Computed values

| crystal | symmetry | case | experiment | theory | average volume per atom [Å3/atom] |
|---|---|---|---|---|---|
| NiAs-type MgTe | P63/mmc | - | MgTe (P63mc): volume = 32.42 Å³/atom (diffraction) | DFT (PBE) | 26.7 |
| Ti2O3F2·4H2O | #12 | - | - | r²SCAN+rVV10 | 8.4 |
| K2InAlS4 | #82 | - | - | DFT (r2SCAN) | 26.9 |
| Li3LaBi2 | #164 | - | volume = 24.06 Å³/atom (200 K, diffraction) | DFT (r2SCAN) | 24.6 |
| Na2Pb2O3 | #161 | - | - | DFT (r2SCAN) | 18.9 |
| CsMoO2F3 | #74 | - | volume = 17.89 Å³/atom (diffraction) | hybrid DFT (HSE06) | 19.2 |
| NaSeCN | R3m | - | - | DFT (r2SCAN) | 21.7 |
| NbMoSi4 | P4/mmm | - | - | DFT (r2SCAN) | 14.0 |
| MgNiN | #187 | - | - | r²SCAN+rVV10 | 13.5 |
| potassium trifluoroberyllate | #36 | - | - | r²SCAN+rVV10 | 14.0 |
| delta-niobium mononitride | - | - | volume = 10.57 Å³/atom (diffraction) | DFT (r2SCAN) | 10.7 |
| Sr2TaO3N | #71 | - | - | hybrid DFT (HSE06) | 14.6 |
| Mo3Te2O15 | #9 | - | - | DFT (r2SCAN) | 12.2 |
| Y2AlSi2 | Immm | - | volume = 20.17 Å³/atom (diffraction) | DFT (PBE) | 20.4 |
| Cu3Zn2S5 | #194 | - | - | DFT (r2SCAN) | 18.0 |
| Ni3PS4 | #5 | - | - | DFT (r2SCAN) | 16.0 |
| ZrTeSe | #156 | - | - | rev-vdW-DF2 | 27.6 |
| TlFeF4 | #123 | - | - | DFT (r2SCAN) | 16.0 |
| K3H5P4O14 | #15 | - | volume = 12.66 Å³/atom (diffraction) | DFT (r2SCAN) | 12.6 |
| CsGaSBr2 | #33 | - | - | DFT (PBEsol) | 34.4 |
| rubidium uranate | #139 | - | - | DFT (r2SCAN) | 19.0 |
| huntite-type SmAl3(BO3)4 | - | - | - | DFT (r2SCAN) | 9.1 |
| Li2CuCoO4 | #74 | no spin | - | r²SCAN+U | 8.4 |
| RbIrAs | #129 | - | - | DFT (r2SCAN) | 31.0 |
| MgPd2Sn | Fm-3m | - | - | DFT (r2SCAN) | 16.8 |
| K2CaSnCl6 | #225 | - | - | r²SCAN+rVV10 | 31.9 |
| AgHg2Te2I | #8 | - | - | DFT (r2SCAN) | 35.8 |
| BaZn5 | #191 | - | - | DFT (r2SCAN) | 19.7 |
| NaLi3Sr4As4 | #186 | - | - | r²SCAN+rVV10 | 24.1 |
| SrZn(SeCN)4 | #120 | - | - | DFT (r2SCAN) | 23.8 |
| zinc tetraphosphide | #14 | - | - | r²SCAN+rVV10 | 18.1 |
| NaTlO | Pnma | - | - | DFT (r2SCAN) | 18.8 |